First-principles data

RPA gives α-molybdenum disilicide (I4/mmm, No. 139) (r²SCAN-relaxed geometry) a ΔEf of -0.44 eV per atom. Measurements on it find a formation enthalpy of -134 kJ/mol (298 K).

DFT (r2SCAN) predicts that monoclinic NaSbS2 (C2/c) has a ΔEf of -0.81 eV per atom.

MACE-MPA-0 (a learned potential that was trained on PBE), at its own relaxed structure and not DFT's predicts that orthorhombic Ni4B3 has a ΔEf of -0.28 eV per atom. Experimentally, Ni4B3 (Pnma) has a formation enthalpy of -179.1 kJ/mol (orthorhombic, 298 K).

AM05 predicts that Ti3AlC2 (P63/mmc) (remark: without LO-TO splitting) has an ω_max(Γ) of 675 cm-1. When it is measured, the highest zone-centre phonon is 663 cm⁻¹ (by Raman scattering).

MS2 predicts that tetragonal dimanganese boride (I4/mcm, No. 140) has a unit-cell edge length a of 5.087 angstrom and a lattice constant c of 4.243 angstrom. In experiments on it, a = 5.148, c = 4.208 Å (CuAl2 type, X-ray diffraction).

optB86b-vdW gives CuAs2O4 (P42/mbc) an elastic constant C33 of 142 GPa, an elastic constant C44 of 7.6 GPa and an elastic constant C66 of 24.3 GPa.

r²SCANh predicts that B2 nickel monoaluminide has a unit-cell edge length a of 2.855 angstrom. When it is measured, a = 2.887 Å (B2 (CsCl type), stoichiometric).

HSE06, corrected for spin-orbit coupling predicts that rhombohedral antimony triiodide has a computed band gap of 2.64 eV. Experimentally, SbI3 (R-3) has a band gap of 2.3 eV.

LAK gives AlB2-type holmium diboride an average volume per atom of 12.1 Å³ per atom. In experiments on it, the volume is 11.85 Å³/atom (diffraction).

LAK gives 1T-platinum disulfide a unit-cell edge length a of 3.581 angstrom and a lattice constant c of 5.613 angstrom. Experiment gives PtS2 (P-3m1) a = 3.544, c = 5.029 Å (CdI2 type).

rVV10 predicts that CrOCl (chromium(III) oxychloride) (Pmmn, No. 59) has a rigidity modulus μ of the isotropic aggregate of 32.2 GPa, a tensile modulus (isotropic) of 79.1 GPa, a Poisson's ratio (polycrystalline average) of 0.230, an elastic constant C11 of 151 GPa, an elastic constant C12 of 31.1 GPa and an elastic constant C13 of 19.4 GPa.

vdW-DF3-opt2 predicts that chalcopyrite manganese germanium diarsenide has a unit-cell edge length a of 5.779 angstrom and a lattice constant c of 11.045 angstrom.

PBE+D3 gives Pd2Al (Pnma, No. 62) a unit-cell edge length a of 5.388 angstrom, a b of 4.061 angstrom and a lattice constant c of 7.757 angstrom.

r²SCAN with independent particles and G0W0's gap, at 589 nm gives aeschynite-type calcium metatantalate (r²SCAN-relaxed geometry) a refractive index n of 2.08 and a Δn of 0.0860.

DD-r²SCANH with spin-orbit coupling predicts that molybdite (molybdenum trioxide) (lattice parameters and atomic positions from r2SCAN+rVV10) has a computed smallest direct gap of 4.80 eV. In the lab, MoO3 (orthorhombic alpha-MoO3, Pnma) shows a smallest direct gap of 3.2 eV (nanostructure, diffuse reflectance spectroscopy).

vdW-DF2 gives C (carbon) (Fd-3m, No. 227) an average volume per atom of 5.8 Å³ per atom. When it is measured, the volume is 5.67 Å³/atom (323 K, diffraction).